crystal  space group  case  method  remark  result  measured
Cu  Fm-3m  -  PBE  -  K<sub>0</sub> 139 GPa  bulk modulus = 137 GPa (fcc, 298 K)
Ta<sub>6</sub>NbC<sub>7</sub>  Immm, no. 71  +0.5% (001) biaxial strain  r2SCAN  -  atomic volume 11.2 Å3/atom  -
Ca<sub>2</sub>TiSiO<sub>6</sub>  P4/mmm, no. 123  -  PBEsol  -  elastic constant C<sub>33</sub> 385.0 GPa; elastic constant C<sub>44</sub> 135.3 GPa; polycrystalline Poisson's ratio ν (Hill average) 0.232; longitudinal sound velocity v<sub>l</sub> (polycrystalline) 9.649 km s⁻¹; polycrystalline transverse sound velocity 5.699 km s⁻¹; elastic-constant Debye temperature T<sub>D</sub> 864.0 K  -
lonsdaleite silicon  -  +2.4% (0001) biaxial strain  GW (G₀W₀@LDA)  -  computed smallest valence-to-conduction band gap at the same k-point 1.157 eV  unstrained Si (Fd-3m): smallest direct gap = 3.4 eV (300 K)
hafnium silicate  Cmmm, no. 65  -  LDA  without LO-TO splitting  highest optical phonon frequency at Γ 871 cm-1  HfSiO4 (I41/amd): highest zone-centre phonon = 1022 cm⁻¹ (powder, Raman spectroscopy)
Si<sub>3</sub>C<sub>2</sub>Ge  Imm2, no. 44  +0.8% uniaxial strain parallel to [100]  revPBE  -  DOS within ~0.2 eV of E<sub>F</sub> 0.126 states/eV per atom  -
NiB  Cmcm  +0.75% uniaxial strain along [001]  WC  -  computed band-gap energy 0.00 eV  unstrained NiB (Cmcm): band gap = 0 eV (metallic, no gap)
Ta<sub>3</sub>NbC<sub>2</sub>N<sub>2</sub>  P3m1, no. 156  +2% uniaxial strain parallel to [0001]  PBE  -  DOS within ~0.2 eV of E<sub>F</sub> 0.588 states/eV per atom; strain energy 3.919 meV/atom; σ (uniaxial, tension positive) 4.801 GPa  -
InBSb<sub>2</sub>  P3m1, no. 156  under an applied pressure of 4.5 GPa  PBEsol  -  atomic volume 23.4 Å3/atom  -
TaVCSi  R3m, no. 160  under an applied pressure of 15 GPa  LDA (VWN)  -  DOS within ~0.2 eV of E<sub>F</sub> 0.883 states/eV per atom; avg. Fermi velocity v<sub>F</sub> 3.486 10⁵ m/s  -
Al2In2BiAs2Sb  Pmm2  -  PBE+D4  -  atomic volume 29.4 Å3/atom  -
cesium lead bromide  I4/mcm, no. 140  -  PBEsol  without LO-TO splitting  highest optical phonon frequency at Γ 155 cm-1  -